When orthorhombic K2Ag2SnSe4 (space group C222, #21) is calculated with r2SCAN+rVV10, the theoretical least direct gap is 0.82 eV.

When tetragonal Ba2HgWO6 (space group I4/m, #87) is calculated with hybrid DFT (HSE06), the theoretical least direct gap is 3.78 eV, the density is 8.38 g/cm³ and the energy above competing phases is 79 meV/atom.

When orthorhombic ZnBe4Se5 (space group Imm2, #44) is calculated with hybrid DFT (HSE06), the theoretical least direct gap is 3.33 eV.

We ran r2SCAN+rVV10 on monoclinic TaC2O4 (space group C2/m, #12) and found that its theoretical least direct gap is 2.18 eV.

We ran DFT (r2SCAN) on orthorhombic KNbO2(OH)2 (space group Ama2, #40) and found that its theoretical least direct gap is 3.09 eV.

When LiMgCd3P3 (space group Cm) is calculated with hybrid DFT (HSE06), the theoretical least direct gap is 1.21 eV.

Experimentally, Na3VS4 (P-421c) has an optical gap of 2.1 eV (roughly, at an unstated temperature, by diffuse reflectance, on a powder). We ran hybrid DFT (HSE06) on cubic Na3VS4 (space group I-43m, #217) and found that its theoretical least direct gap is 1.95 eV.

When triclinic AgTaO3 (space group P-1, #2) is calculated with DFT (r2SCAN), the theoretical least direct gap is 2.33 eV.

When Ba(N3)I (space group P21/m) is calculated with hybrid DFT (HSE06), the theoretical least direct gap is 4.08 eV.

We ran hybrid DFT (HSE06) on cubic Cs2ZrI6 and found that its theoretical least direct gap is 2.64 eV.

When rhombohedral LaInO3 (space group R3c, #161) is calculated with hybrid DFT (HSE06), the theoretical least direct gap is 4.38 eV, the density is 7.01 g/cm³ and the energy above competing phases is 31 meV/atom.

When monoclinic Tl2ZrS3 (space group P2_1/m, #11) is calculated with hybrid DFT (HSE06), the theoretical least direct gap is 1.57 eV.

When CaSnS3 (orthorhombic, Pnma) is measured, the band gap is 1.72 eV (film). When CaSnS3 (space group R-3) is calculated with hybrid DFT (HSE06), the theoretical least direct gap is 2.85 eV.

When SrMgF4 (space group Cmcm) is calculated with hybrid DFT (HSE06), the theoretical least direct gap is 8.78 eV.

When orthorhombic CaPbTi2O6 (space group Pmc2_1, #26) is calculated with hybrid DFT (HSE06), the theoretical least direct gap is 3.41 eV and the theoretical band gap with spin-orbit coupling is 3.23 eV.

We ran hybrid DFT (HSE06) on tetragonal Rh2UO6 (space group P4_2/mnm, #136) and found that its theoretical least direct gap is 2.19 eV.

We ran hybrid DFT (HSE06) on LuAgTe2 (space group R-3m) and found that its theoretical least direct gap is 2.53 eV.

We ran hybrid DFT (HSE06) on tetragonal CsBaIF2 (space group I4mm, #107) and found that its theoretical least direct gap is 5.39 eV.

We ran hybrid DFT (HSE06) on trigonal AlGeTe3 (space group P-31m, #162) and found that its theoretical least direct gap is 1.81 eV.

We ran hybrid DFT (HSE06) on monoclinic Ca(OH)Br (space group C2/m, #12) and found that its theoretical least direct gap is 5.96 eV.

In the lab, Li2B4O7 (I41cd) shows an optical gap of 7.3 eV (absorption edge). We ran hybrid DFT (HSE06) on tetragonal Li2B4O7 (space group I4_1cd, #110) and found that its theoretical least direct gap is 7.83 eV.

We ran hybrid DFT (HSE06) on tetragonal SrNdON (space group P4/mmm, #123) (remark: 4f levels left out) and found that its theoretical least direct gap is 1.08 eV.

When Cu2AuPSe4 (space group Pmn21) is calculated with hybrid DFT (HSE06), the theoretical least direct gap is 0.85 eV.

In the lab, CsIO3 (R3m) shows a band gap of 4.2 eV (powder). We ran hybrid DFT (HSE06) on CsIO3 (space group R3m) and found that its theoretical least direct gap is 4.11 eV and its theoretical band gap with spin-orbit coupling is 3.92 eV.

We ran hybrid DFT (HSE06) on orthorhombic Rb3BrF2 (space group Immm, #71) and found that its theoretical least direct gap is 5.71 eV.

We ran DFT (r2SCAN) on tetragonal CaSmAlO4 (space group I4mm, #107) (remark: 4f levels left out) and found that its theoretical least direct gap is 4.32 eV.

We ran DFT (r2SCAN) on monoclinic NaPb2SbTe4 (space group C2/m, #12) and found that its theoretical least direct gap is 0.94 eV.

We ran hybrid DFT (HSE06) on tetragonal MgHg2ZnS4 (space group P-4m2, #115) and found that its theoretical least direct gap is 1.80 eV.

We ran hybrid DFT (HSE06) on tetragonal Mg4ScO4N (space group I4/m, #87) and found that its theoretical least direct gap is 4.63 eV.

Experiment gives MgGeN2 (Pna21) a band gap of 4.28 eV (film, optical transmittance). When MgGeN2 (space group I-42d) is calculated with DFT (r2SCAN), the theoretical least direct gap is 3.10 eV.

When trigonal Ba3CdNb2O9 (space group P-3m1, #164) is calculated with hybrid DFT (HSE06), the theoretical least direct gap is 4.63 eV.

When TaI2Br3 (space group Pmmn) is calculated with hybrid DFT (HSE06), the theoretical least direct gap is 2.83 eV.